| formula | space group | case | method | remark | result | observed |
|---|---|---|---|---|---|---|
| In3GaSb4 | P-43m, no. 215 | - | DFT (PBE) | doubtful | Vickers hardness predicted by an empirical model 2.244 GPa; longitudinal acoustic velocity (polycrystalline average) 3.294 km/s; isotropic aggregate V_S 1.664 km/s; elastic Debye temperature θ_D 170.0 K | - |
| Hf2TiS6 | - | isolated sheet, biaxial in-plane strain ε = +1.5% | rev-vdW-DF2 | - | computed min. direct gap 0.657 eV | - |
| Ti2SiGe | P2/m | - | DFT (PBEsol) | - | V/N 15 Å3/atom | - |
| B1 lead(II) selenide | - | -0.8% biaxial strain parallel to (001) | r2SCAN meta-GGA | - | V/N 29 Å3/atom | unstrained PbSe (Fm-3m): volume = 28.67 Å³/atom (298 K, diffraction) |
| zinc-blende ZnSe | F-43m | - | GW (G0W0@PBE) | - | computed min. direct gap 2.388 eV | band gap = 2.58 eV (298 K) |
| BiSbSTe2 | - | isolated sheet | DFT (PBE) | without LO-TO splitting | top zone-centre optical mode 215 cm-1 | - |
| ScBSb2 | Amm2 | - | CHGNet 0.3.0 (machine-learned potential) | - | V/N 22 Å3/atom | - |
| Ge3SiO8 | C2/m, no. 12 | - | r2SCAN meta-GGA | - | electron band mass 0.30 m0 | - |